At the DFT (PBEsol) level, cubic ReO3 shows a ρ(300 K) of 5 uOhm cm. Experiment gives it a resistivity of 9.2 μΩ cm (295 K).